DFT results

Task: estimate the revTPSS result for ordered Sn1.25Si0.75C (Pm) (remark: doubtful: it includes the strain energy of another functional's geometry).
Answer: enthalpy of formation 0.54 eV/atom

Task: estimate the GGA-PBE result for wurtzite CuCl (P63mc).
Answer: frequency of the lowest Γ-point optical mode (negative values denote imaginary frequencies) 35.86 cm-1

Q: What does LDA give for ordered In0.5Al0.5N (Cm)?
A: The lattice parameter along the a axis is 12.02 angstrom, the b lattice parameter is 3.277 angstrom, the cell parameter along the c axis is 5.714 angstrom, the density is 5.660 g/cm3, the mean nearest-neighbour distance is 1.944 angstrom and the ∠(a, c) of the conventional cell is 117.7 deg.

Task: estimate the HSE06@PBE result for ordered MgGe0.5Si0.5N2 (I-4) (pressure: 5 GPa).
Answer: calculated direct gap Eg,dir 4.882 eV

Task: estimate the r²SCAN result for ordered Sn0.3125Ge0.0625Si0.625 (P2) (biaxially strained by +1% in the (100) plane).
Answer: longest Sn bond length in the first coordination shell 2.731 angstrom and (100) out-of-plane strain -0.801 %

Q: What does LDA give for BN (P-6m2)?
A: The calculated band gap is 4.16 eV.
Experimentally, BN (P-6m2) has an optical gap of 6.04 eV (deep-UV cryogenic micro-photoluminescence of the exciton).

Task: estimate the SevenNet-l3i5 (machine-learned potential) result for Bi1 Cu6 Zn1 (Pmm2) (biaxially strained by +2% in the (010) plane).
Answer: atomic volume 14.6 Å³ per atom

Task: estimate the GGA-PBE result for hcp Cd (P63/mmc).
Answer: density 8.124 g/cm3, mean nearest-neighbour distance 3.007 angstrom, lattice parameter along the a axis 3.007 angstrom, cell parameter along the c axis 5.867 angstrom and average Cd-site bond length (12 nearest neighbors) 3.208 angstrom
As measured, it has a density of 8.65 g/cm³ (hexagonal, 298 K) and a = 2.979, c = 5.618 Å (diffraction).

Q: What does GGA-PBE give for N1 Zr3 (R-3c)?
A: The atomic volume is 18.3 Å³ per atom.

Task: estimate the PET-OMat-S (machine-learned potential) result for Mo2 Pt6 W1 (C2/m) (-0.8% uniaxial strain parallel to [001]).
Answer: strain-induced change in total energy 1.249 meV per atom and stress along the uniaxial loading direction (positive for tension) -3.241 GPa

Q: What does rVV10 give for W3MoSe8 (Imm2) (-3% uniaxial strain along [001])?
A: The atomic volume is 21.0 Å³ per atom.

Task: estimate the HSEsol result for Ga2AlAs3 (P3m1).
Answer: calculated direct gap Eg,dir 1.294 eV

Q: What does GGA-PBE give for ordered Hf0.5Zr0.25Ti0.25O2 (Pmm2) (-1.5% uniaxial strain parallel to [100])?
A: The strain-induced change in total energy is 2.425 meV per atom and the stress along the uniaxial loading direction (positive for tension) is -3.648 GPa.

Task: estimate the GGA-PBEsol result for Nb1 Si2 Zr1 (Pmmm).
Answer: enthalpy of formation -0.50 eV/atom

Q: What does LDA give for an ultrathin sheet of P1 Te2 V2?
A: The calculated band gap is 0.00 eV.

Q: What does PBE+D3(BJ) give for ordered Mg0.5Zn0.5Cl2 (P2/m)?
A: The enthalpy of formation is -1.59 eV/atom.

Q: What does HSE06@PBE give for double perovskite Ca3WO6 (biaxially strained by +0.8% in the (001) plane)?
A: The calculated direct gap Eg,dir is 5.095 eV.

Task: estimate the PBE+SOC result for an ultrathin sheet of Ge3 S5 Te1 (keeping the Hf3S5Te lattice).
Answer: density of states N(E) averaged over approximately EF ± 0.2 eV 0.239 states/eV per atom

Q: What does r²SCAN give for an ultrathin sheet of Se2 Ti1?
A: The work function is 5.40 eV.

Task: estimate the GFN1-xTB (tight binding) result for ordered Si0.5Ge0.5 (R-3m) (+2% uniaxial strain parallel to [11-20]).
Answer: strain-induced change in total energy 2.842 meV per atom and stress along the uniaxial loading direction (positive for tension) 1.962 GPa

Task: estimate the MACE-MPA-0 (machine-learned potential) result for C1 Ge5 (P-62m).
Answer: enthalpy of formation 0.28 eV/atom

Q: What does AM05 give for Mn1 Rb2 Se2 (Ibam) (biaxially strained by +2.4% in the (100) plane)?
A: The largest single-site spin moment (m_max) is 4.413 Bohr magnetons.

Q: What does r²SCAN give for Co1 Fe3 Ni4 Pd4 (Pmm2)?
A: The atomic volume is 12.5 Å³ per atom.

Q: What does r²SCAN give for N5 Nb2 Ti2 V1 (R3m) (biaxially strained by +1.5% in the (0001) plane)?
A: The atomic volume is 10.1 Å³ per atom.

Q: What does vdW-DF-cx give for GeZrO4 (P-4m2)?
A: The enthalpy of formation is -2.49 eV/atom.

Q: What does LDA give for rutile VO2 (P42/mnm) (+1% uniaxial strain parallel to [001])?
A: The atomic volume is 9.4 Å³ per atom.
When unstrained VO2 (P42/mnm) is measured, the volume is 9.77 Å³/atom (diffraction).

Task: estimate the GGA-PBE result for ordered Mg0.75Zn0.25O (Cmmm).
Answer: total energy with respect to the P21/m structure -0.89 meV per atom

Q: What does r²SCAN give for an ultrathin sheet of Se1 Sn1 Te1?
A: The IP is 5.62 eV.

Q: What does GGA-PBE give for Co3 Ge1 Mo1 Si3 (R3)?
A: The enthalpy of formation is -0.34 eV/atom.

Task: estimate the r²SCAN result for Hf2 N4 Nb1 Zr1 (P2/m) (remark: doubtful: it includes the strain energy of another functional's geometry).
Answer: enthalpy of formation -1.78 eV/atom

Q: What does GGA-PBEsol give for C1 Si7 (R3m) (remark: without LO-TO splitting)?
A: The maximum zone-center phonon frequency (no LO-TO splitting) is 724 cm-1.

Task: estimate the GGA-PBE result for C6 Cd1 Cs2 Fe1 N6 (Fm-3m) (biaxially strained by -2.4% in the (001) plane).
Answer: atomic volume 19.2 Å³ per atom